HSE06@PBE gives a (110)-oriented monoclinic NbO4Y surface (9.6 Å thick film) a theoretical min. direct gap of 5.570 eV. As measured, bulk NbO4Y (monoclinic fergusonite, C2/c) has a band gap of 4.56 eV (powder, 300 K, diffuse reflectance). GGA-PBEsol gives Ni_Co in rhombohedral CoRh (space group R-3m) (1 out of 16) a substitution energy E_sub of -0.09 eV.